[DFT (PBEsol)] Hf2ZrTiN4 [No. 123], substitutional C on the N site (next to 4 Hf and 2 Zr), 1 of 16 replaced: near-Fermi-level density of states (DOS, window half-width ≈ 0.4 eV) = 0.371 states/eV per atom
[r²SCAN+D3(BJ)] ZrW2MoSe7S [No. 6]: average volume per atom = 21 Å3/atom
[DFT-LDA] SrAlSiN3 [No. 4], neutral Al on the Sr site, supercell size: 48 atoms (remark: doubtful): calculated maximum bandgap in the neighbourhood of the Fermi energy = 1.523 eV
[HSE06+D3(BJ)] TaReS4 [P-1]: near-Fermi-level density of states (DOS, window half-width ≈ 0.4 eV) = 0.111 states/eV per atom
[MACE-MPA-0 (machine-learned potential)] Cu5In [No. 189]: average volume per atom = 14 Å3/atom
[r²SCAN+D3(BJ)] ZrMo2Se4Te2 [No. 8], two-dimensional (2D) nanosheet, 2-layer slab (remark: doubtful): WF = 5.1 eV
[DFT-LDA] Ga2Al4As5Sb [No. 8], substitutional Si on the As site (site 2 of 5), 1 of 15 replaced (remark: doubtful: it includes the strain energy of another functional's geometry): ΔE_sub = 1.7 eV
[DFT (PBEsol)] HfV8Mo3 [P3m1], neutral Mo vacancy (next to 4 Mo and 12 V), 36-atom cell, from the pure elements: E_f = 5.3 eV
[r2SCAN meta-GGA] AuAg15In4 [P4/mmm], neutral Ag vacancy (site 5 of 6), 40-atom cell, from the pure elements: E_f = 0.7 eV
[r2SCAN meta-GGA] CaLaAlS4 [P21/m]: heat of formation = -2.0 eV/atom
[TASK] Ca2HgSn [No. 225], (110) facet, 16.0 Å thick layer: CBM depth below vacuum = 2.3 eV
[HSE06 hybrid DFT] Y8SiTe3Se3 [No. 166], neutral Te on the Se site, supercell size: 30 atoms: near-Fermi-level density of states (DOS, window half-width ≈ 0.4 eV) = 0.372 states/eV per atom
[DFT-LDA] CrRu2 [C2/m], (001) surface, 18.1 Å film (remark: doubtful: it includes the strain energy of another functional's geometry): surface energy = 3.8 J/m2
[DFT (PBEsol)] FeIr3Zn2 [No. 65], (010) facet, 12.7 Å thick layer: WF = 5.2 eV
[OFR2] Sc8TaSbS4 [No. 38]: average volume per atom = 20 Å3/atom
[r²SCAN+D3(BJ)] Hg4TeSO8 [No. 3], two-dimensional (2D) nanosheet, layer count 1: valence band maximum below the vacuum level = 7.3 eV
[HSE06 hybrid DFT] beta-Y2Si2O7 [C2/m], Rh substituting for Y, 1 in 6: unit cell dimension a = 6.778 angstrom, cell length b = 8.826 angstrom, lattice constant c = 4.702 angstrom, average distance from the dopant site to its 6 nearest neighbors = 2.068 angstrom, ΔV_atom/V_atom = -3.705 %
[PET-MAD-S 1.6 (machine-learned potential)] lithium hexafluorophosphate (LiPF6) [No. 225]: heat of formation = -3.0 eV/atom; vs experiment: LiPF6 (R-3): formation enthalpy = -2296 kJ/mol (298.15 K)
[DFT (PBEsol)] In5N3P2 [No. 8]: near-Fermi-level density of states (DOS, window half-width ≈ 0.4 eV) = 0.089 states/eV per atom
[BEEF-vdW] Fe4Zn3 [No. 139]: net magnetization = 1.2 μB/atom
[optB86b-vdW] MgTeMoO6 [No. 18], two-dimensional (2D) nanosheet, 2-layer slab: valence band maximum below the vacuum level = 8.0 eV
[rVV10] MnSnS4 [No. 10]: bulk elastic modulus = 42 GPa
[vdW-DF-cx] MnPtCuAl, (110) film, about 11 Å thick, with In for the outermost Al: net magnetization = 1.0 μB/atom
[HISS] W3ReS7Se [No. 156], substitutional Te on the S site (site 7 of 7), 1 of 21 replaced: near-Fermi-level density of states (DOS, window half-width ≈ 0.4 eV) = 0.152 states/eV per atom